CrB-type scandium monosilicide was studied in vdW-DF2, where its volume equals 18.9 Å³ per atom.

ferroelectric lithium niobate (No. 161) was studied in revPBE+D3, where its volume equals 10.5 Å³ per atom. Experiment gives it a volume of 10.62 Å³/atom (diffraction).

Within r2SCAN0, rhombohedral KIO3 (R3m) is found to have a volume of 17.6 Å³ per atom. In experiments on KIO3 (P1), the volume is 17.78 Å³/atom (diffraction).

Within MS2, marcasite-type chromium diantimonide is found to have a volume of 22.5 Å³ per atom. Measurements on it find a volume of 22.59 Å³/atom (diffraction).

orthopyroxene manganese metagermanate was studied in rev-vdW-DF2, where its volume equals 12.3 Å³ per atom. Experiment gives it a volume of 12.07 Å³/atom (diffraction).

spinel mercury indium sulfide was studied in r2SCAN0, where its volume equals 22.9 Å³ per atom. In experiments on HgIn2S4 (Fd-3m), the volume is 22.57 Å³/atom (diffraction).

Within PBE, rock-salt CaTe (Fm-3m) is found to have a volume of 32.8 Å³ per atom. In experiments on it, the volume is 31.93 Å³/atom (diffraction).

K3B6O10Cl (R3m) was studied in PBE, where its volume equals 13.5 Å³ per atom. In experiments on it, the volume is 12.91 Å³/atom (293 K, diffraction).

Within RPBE, chalcopyrite AgGaS2 (I-42d) is found to have a volume of 23.1 Å³ per atom. In the lab, it shows a volume of 21.30 Å³/atom (diffraction).

perovskite samarium chromite was studied in vdW-DF3-opt2, where its volume equals 11.2 Å³ per atom. Experiment gives SmCrO3 (Pm-3m) a volume of 11.50 Å³/atom (diffraction).

Within BEEF-vdW, chalcopyrite zinc silicon phosphide (No. 122) is found to have a volume of 19.4 Å³ per atom.

Y3Ga5O12 (Ia-3d) was studied in B3LYP, where its volume equals 11.9 Å³ per atom. Experiment gives it a volume of 11.55 Å³/atom (diffraction).

Within revPBE+D3, CsCl-type ScRh is found to have a volume of 15.9 Å³ per atom. In experiments on it, the volume is 16.45 Å³/atom (diffraction).

Within MS2, monoclinic Ba₆BiB₃S₁₂ (No. 14) is found to have a volume of 25.8 Å³ per atom. In the lab, it shows a volume of 25.68 Å³/atom (293 K, diffraction).

layered lithium cobalt oxide (No. 166) was studied in BLYP, where its volume equals 8.5 Å³ per atom. As measured, it has a volume of 8.04 Å³/atom (298 K, diffraction).

C-type lutetium oxide was studied in vdW-DF-cx, where its volume equals 13.8 Å³ per atom. In experiments on it, the volume is 14.04 Å³/atom (diffraction).